First-principles data

AlGeSe in R3̄m
functional: r2SCAN
average volume per atom: 25.0 Å3/atom

BaSr₇Ti₈O₂₄ in Pm3̄m
functional: r2SCAN
bulk elastic modulus: 188 GPa

Mg₅Te₄Se in P3m1, Tl substituting for Mg (TlMg)
functional: the study of a defect in HSE06 (with r²SCAN+rVV10's lattice and size correction)
E_C − E_D (HSE06): 1.74 eV
HSE06 defect acceptor level above the VBM: 1.12 eV
min(E_T − E_V, E_C − E_T) for the deepest defect level in HSE06: 1.12 eV

Gd₄Mo₄O₁₁ in Pbam
functional: r2SCAN
E_form: -2.89 eV per atom

ZrVO₄ in P2/c
functional: r²SCAN+U (on a learned potential's structures, which DFT didn't relax again where its forces were small, with any size correction from that potential's own relaxations)
lowest energy barrier for long-range migration of interstitial Cu: 0.515 eV

CuGa₅Se₈ in P4̄2m, (001) face
functional: r²SCAN+rVV10
ionization energy: 5.51 eV

wurtzite-derived Mg₂PN₃
functional: HSE06+D3
calculated band gap: 5.35 eV
measured: optical gap = 5.0 eV (at an unstated temperature, by diffuse reflectance spectroscopy)

AgCdInS₃ in C222, elements: metals
functional: r²SCAN+rVV10
lowest antisite pair formation energy: 0.25 eV

hcp Tm in P63/mmc, no spin
functional: r2SCAN
remark: 4f levels left out
calculated band gap: 0.00 eV
measured: Tm (P63/mmc): band gap = 0 eV (a metal, no gap)

In8Ga7Al16RuO48 in C2
functional: r2SCAN
mass per unit volume: 4.86 g/cm3
signed distance to the hull of all other phases (positive above): 126 meV per atom
cohesive energy (E_coh): 5.47 eV per atom

Ti₂CuIn in I4/mmm
functional: r²SCAN+rVV10
mass per unit volume: 6.92 g/cm3
signed distance to the hull of all other phases (positive above): 35 meV per atom
cohesive energy (E_coh): 4.35 eV per atom
density of states at the Fermi level: 0.40 per eV per atom

Tl₂Cu₂Hf₃Se₈ in C2/m
functional: r2SCAN
shear modulus: 20 GPa
Young modulus: 51 GPa

SrPd₂Tl₂ in Pnma, (100) face
functional: r2SCAN
γ_surf: 0.68 J m⁻²

Zn₈Se₇S in F4̄3m, P substituting for Se (PSe)
functional: the study of a defect (r²SCAN, against HSE06's band edges)
defect formation enthalpy at mid-gap E_F under the growth conditions most favourable to the defect: 0.45 eV
ΔH_f of the defect at E_F = E_VBM + E_g/2 on its energetically preferred site, in its most favorable growth limit: 0.45 eV

sodium yttrium oxide in R3̄m
functional: r²SCAN+U, at the ground state's structure
predicted Ce³⁺ 5d level position below the host CBM: 0.63 eV

BaTl₈ in I4/mmm
functional: r²SCAN+rVV10
remark: metallic, and in good metals electrons carry most of the heat
mean sound velocity (Debye average): 1.09 km s⁻¹
highest acoustic velocity v_max over all propagation directions: 2.35 km s⁻¹
min. single-crystal sound speed (all directions): 0.71 km s⁻¹
Z_ac (polycrystalline): 23.4 MRayl
Cahill's glass limit of the phonon thermal conductivity at 300 K: 0.23 W m-1 K-1